Calculated properties

[HSE06] ordered In₀.₄Ga₀.₆As in Imm2, +1% biaxial strain in the (001) plane: computed minimum direct band gap = 0.722 eV; vs experiment: In0.4Ga0.6As (alloy, F-43m): band gap 0.9 eV (polycrystal, direct, n-type, extrapolated to 0 K, optical absorption)
[HSE06+D3] Bi₄As₂Te₃ in P3̄m1: computed minimum direct band gap = 0.463 eV
[r²SCAN] TlInF2 in Amm2: computed minimum direct band gap = 1.483 eV
[LDA] CN in Pnnm, at 16 GPa: computed minimum direct band gap = 4.852 eV
[GW (G₀W₀@PBE)] MgZnO2 in I-42d: computed minimum direct band gap = 3.808 eV; vs experiment: MgZnO2 (alloy, P63mc): band gap 4.5 eV (film)
[DD-r2SCANH] ordered Mg₀.₅Cd₀.₅Se in Amm2: computed minimum direct band gap = 2.903 eV, median photon energy of the optical transitions = 7.165 eV
[r²SCAN] C40 CrSi₂, -1% uniaxial strain along [11-20]: computed minimum direct band gap = 0.806 eV; vs experiment: unstrained CrSi2 (P6222): smallest direct gap 0.67 eV (optical absorption)
[HSE06] Bi₆O₈Te in R3̄: computed minimum direct band gap = 2.643 eV, median photon energy of the optical transitions = 5.329 eV